Simulation summary

## Sn2WSiO8 [R3m, No. 160]
r²SCAN results
mean atomic volume: 26.5 Å^3/atom

## MgZnO2 [Pmmn, No. 59]
rigid-ion Morse (force field) results
mean atomic volume: 9.3 Å^3/atom

## CoAl3 [P4/mmm, No. 123], (001) biaxial strain, ε = +1.6%
MEAM (force field) results
mean atomic volume: 14.3 Å^3/atom

## AlNO4 [P3121]
MACE-MPA-0+D3(BJ) (machine-learned potential) results
mean atomic volume: 10.0 Å^3/atom

## BaPbZr2O6 [P4mm, No. 99]
r²SCAN results
mean atomic volume: 14.7 Å^3/atom

## Cd4Se3Te [P3m1]
bond-order (force field) results
mean atomic volume: 29.0 Å^3/atom

## FeNbS4 [P-6m2, No. 187], (0001) biaxial strain, ε = +4.5%
rev-vdW-DF2 results
mean atomic volume: 18.8 Å^3/atom

## Ba3ZrTi2Se9 [P4mm, No. 99], (100) biaxial strain, ε = -1.2%
SevenNet-0 (machine-learned potential) results
mean atomic volume: 27.7 Å^3/atom

## Ge2Si [I-4m2, No. 119], (001) biaxial strain, ε = -1%
LDA results
mean atomic volume: 21.3 Å^3/atom

## LiNbO2S [Cc, No. 9]
PBEsol results
mean atomic volume: 13.2 Å^3/atom

## In3AlSb4 [Cm, No. 8], (010) biaxial strain, ε = +3%
PET-OMat-S+D3(BJ) (machine-learned potential) results
mean atomic volume: 34.7 Å^3/atom

## TiWAl6 [Cmmm, No. 65]
EAM (force field) results
remark: doubtful: it relaxed to a cell whose proportions differ from the given one's by over 8%
mean atomic volume: 16.8 Å^3/atom

## Mg2CeCu9 [P63/mmc, No. 194]
MACE-MPA-0 (machine-learned potential) results
mean atomic volume: 15.0 Å^3/atom

## Ag2PbP2O7 [P-1]
PBEsol results
mean atomic volume: 13.7 Å^3/atom
experimental value: volume 14.17 Å³/atom (diffraction)

## CdZnW2O8 [P2, No. 3], (010) biaxial strain, ε = -1.5%
PET-OMat-S (machine-learned potential) results
mean atomic volume: 12.3 Å^3/atom

## CaB2SnO6 [R-3, No. 148], at 12 GPa
PBEsol results
mean atomic volume: 10.1 Å^3/atom
experimental value: CaB2SnO6 (R-3) at ambient pressure: volume 10.96 Å³/atom (diffraction)

## LuBiSc2O6 [P4/mmm, No. 123]
PBEsol results
mean atomic volume: 12.7 Å^3/atom

## InSc2AlN4 [P-4m2, No. 115], (001) biaxial strain, ε = +0.75%
LDA results
mean atomic volume: 13.2 Å^3/atom

## Hf2ZrNbO8 [Pmm2]
PBEsol results
mean atomic volume: 10.7 Å^3/atom

## LiNbO3 [Cc], at 12 GPa
MACE-MPA-0 (machine-learned potential) results
mean atomic volume: 10.1 Å^3/atom
experimental value: LiNbO3 (R3c) at ambient pressure: volume 10.62 Å³/atom (300 K, diffraction)

## CsMnSb [P4/nmm, No. 129]
PBE+U results
mean atomic volume: 36.7 Å^3/atom

## Hf3TiO8 [P4/mmm, No. 123], at 20 GPa
PBE results
mean atomic volume: 9.9 Å^3/atom

## HfZrO4 [Pc], +2% uniaxial strain along [010]
MACE-MPA-0 (machine-learned potential) results
mean atomic volume: 11.6 Å^3/atom

## Ni4SiGe3 [Pm, No. 6], uniaxial [100] strain of +1.5%
SevenNet-0 (machine-learned potential) results
mean atomic volume: 13.3 Å^3/atom

## In9Al2GaTe3Se9 [P31m, No. 157], (0001) biaxial strain, ε = -1%
PBE+D3(BJ) results
mean atomic volume: 29.4 Å^3/atom

## Ti4NbN5 [R-3m, No. 166]
r²SCAN results
mean atomic volume: 9.7 Å^3/atom

## SnGe [P63mc, No. 186]
LDA results
mean atomic volume: 27.2 Å^3/atom

## InGaAsSb [Pmn21]
PBEsol results
mean atomic volume: 28.2 Å^3/atom

## magnesium metaphosphate [P42/mnm, No. 136]
PBEsol results
mean atomic volume: 8.1 Å^3/atom

## alpha-trisilicon tetranitride [P31c, No. 159], (0001) biaxial strain, ε = +0.5%
PBEsol results
mean atomic volume: 10.6 Å^3/atom
experimental value: unstrained Si3N4 (P31c): volume 10.49 Å³/atom (diffraction)

## gamma-zirconium monohydride
rev-vdW-DF2 results
mean atomic volume: 13.1 Å^3/atom
experimental value: volume 13.01 Å³/atom (diffraction)

## CoNiSi4 [R-3m, No. 166], (0001) biaxial strain, ε = -2.4%
PET-MAD-S 1.6 (machine-learned potential) results
mean atomic volume: 12.2 Å^3/atom